DFT results

| Formula | Symmetry | Case | Method | Remark | Result | observed |
|---|---|---|---|---|---|---|
| In2Ga3AlP6 | P-4m2 | - | GFN1-xTB (tight binding) | - | second-order elastic constant C44 44.30 GPa; polycrystalline Poisson's ratio ν (Hill average) 0.295; empirically estimated Vickers hardness 5.183 GPa; polycrystalline longitudinal elastic wave velocity v_l 5.522 km/s; transverse elastic wave velocity in the polycrystal 2.978 km/s; elastic-constant Debye temperature T_D 346.5 K | - |
| ScTiNi₄Al₂ | P4/mmm, #123 | - | HSE06 hybrid DFT | - | formation energy -0.66 eV/atom | - |
| MgMo2O4 | Fd-3m | at 6 GPa | DFT (PBEsol) | - | DOS near E_F (about ±0.4 eV) 0.450 states/eV per atom | - |
| ordered PtGeTe₀.₅S₀.₅ | P2₁, #4 | - | DFT (PBEsol) | - | average volume per atom 18.7 Å³ per atom | - |
| Sr4PtAu | P-1 | - | MACE-MPA-0 (machine-learned potential) | - | maximum zone-centre vibrational frequency of the computational cell 119.5 cm^-1 | - |
| Al₆N₅P | P31m, #157 | - | PET-OMAD-S (machine-learned potential) | - | incompressibility 167 GPa | - |
| CsNO₂ | Imm2, #44 | - | DFT-LDA | - | average volume per atom 22.8 Å³ per atom | - |
| ZrCuIn2 | P4/mmm | - | DFT (PBEsol) | - | lowest ω_opt(Γ) (< 0 if imaginary) 81.05 cm^-1 | - |
| Zn4SSeTe2 | I-42m | - | DFT (PBEsol) | - | lowest ω_opt(Γ) (< 0 if imaginary) 62.41 cm^-1 | - |
| RbBaSb | F-43m, #216 | - | r2SCAN meta-GGA | - | calculated band gap E_g 1.40 eV | - |
| Li₄OI₂ | I4/mmm, #139 | at the lattice parameters of Li₄OBr₂ | r2SCAN+D3(BJ)-ATM | without LO-TO splitting | highest phonon wavenumber at q = 0 (without LO–TO splitting) 631 cm^-1 | - |
| ordered Ba₁.₅Sr₀.₅SiS₄ | C2, #5 | - | PET-OMat-S (machine-learned potential) | - | average volume per atom 28.4 Å³ per atom | - |
| TaCoGe | P4/nmm, #129 | under uniaxial strain of +1.5% in the [001] direction | DFT-LDA | - | calculated band gap E_g 0.00 eV | - |
| BaBeSbH | P3m1 | - | DFT (PBEsol) | - | lowest ω_opt(Γ) (< 0 if imaginary) 110.9 cm^-1 | - |
| ZnO | I4/m | - | DFT (PBEsol) | without LO-TO splitting | highest phonon wavenumber at q = 0 (without LO–TO splitting) 635 cm^-1 | ZnO (P63mc): highest zone-centre phonon 551.7 cm⁻¹ (single crystal, 10 K, inelastic neutron scattering) |
| ScFBrI | R3m, #160 | - | r2SCAN+rVV10 | doubtful | hole eff. mass (directional harmonic avg.) 0.605 m₀ | - |
| PbZn4S4Te | R3m | - | r2SCAN meta-GGA | doubtful: the gap is so narrow that the bands may be inverted | hole eff. mass (directional harmonic avg.) 0.349 m₀ | - |
| BeHF | I2₁2₁2₁, #24 | biaxially strained by -3% in the (100) plane | PET-MAD-S 1.6 (machine-learned potential) | - | average volume per atom 9.9 Å³ per atom | - |
| CaS₃ | Aea2, #41 | (001) plane strained biaxially by -2.25%, remaining dimensions unchanged | DFT-LDA | - | strain-induced change in total energy 8.553 meV per atom; ⟨σ_∥⟩ (tension positive) -2.960 GPa | - |
| Ga4Al2AsSb5 | P3m1 | - | DFT (PBEsol) | - | second-order elastic constant C44 27.44 GPa; polycrystalline Poisson's ratio ν (Hill average) 0.263; empirically estimated Vickers hardness 4.600 GPa; polycrystalline longitudinal elastic wave velocity v_l 4.325 km/s; transverse elastic wave velocity in the polycrystal 2.453 km/s; elastic-constant Debye temperature T_D 268.1 K | - |
| Ti₂WNi | P4/mmm, #123 | - | r2SCAN-L | - | formation energy -0.19 eV/atom | - |
| SnBrI | C2/m, #12 | - | rVV10 | without LO-TO splitting | highest phonon wavenumber at q = 0 (without LO–TO splitting) 136 cm^-1 | - |
| ordered Ba₀.₅Sr₀.₅F | R-3m, #166 | biaxially strained by +3% in the (0001) plane | HSE06 hybrid DFT | - | strain-induced change in total energy 10.05 meV per atom; ⟨σ_∥⟩ (tension positive) 1.800 GPa | - |
| In₂Al₅As₆Sb | R3m, #160 | biaxially strained by -1.5% in the (0001) plane | sX-LDA | - | calculated band gap E_g 0.00 eV | - |
| Ga3AlPSb3 | Cm | - | r2SCAN meta-GGA | - | average volume per atom 26.6 Å³ per atom | - |
| BaRuRhP₂ | I-4m2, #119 | - | MACE-MPA-0 (machine-learned potential) | - | G_VRH 46.53 GPa; Young's modulus (Voigt–Reuss–Hill average) 116.4 GPa; second-order elastic constant C11 189.8 GPa; second-order elastic constant C12 70.36 GPa; second-order elastic constant C13 45.12 GPa; second-order elastic constant C33 78.47 GPa | - |
| Pb₃SnS₄ | R-3m, #166 | biaxially strained by -1.2% in the (0001) plane | r2SCAN meta-GGA | - | strain-induced change in total energy 2.007 meV per atom; ⟨σ_∥⟩ (tension positive) -1.034 GPa | - |
| Mo₆GeSi₂ | P-62m, #189 | - | WC | - | DOS near E_F (about ±0.2 eV) 0.586 states/eV per atom | - |
| Ba₆ZrSe₅S₃ | Fmm2, #42 | - | DFT-LDA | - | calculated band gap E_g 1.85 eV | - |
| Ti2RuB2 | P4/mbm | - | HSE06 hybrid DFT | doubtful: it includes the strain energy of another functional's geometry | formation energy -1.06 eV/atom | - |
| HgCd₂STe₂ | Cm, #8 | - | r2SCAN meta-GGA | - | average volume per atom 31.8 Å³ per atom | - |
| TiLi | P4/nmm | - | r2SCAN meta-GGA | - | DOS near E_F (about ±0.2 eV) 0.829 states/eV per atom; average band velocity magnitude at E_F 2.927 10⁵ m/s; unscreened plasma energy averaged over polarisation directions 3.902 eV; Drude ħω_p (ab-plane component) 3.886 eV; ω_p ∥ c 3.934 eV; orientationally averaged ρλ figure of merit 12.63 10⁻¹⁶ Ω m² | - |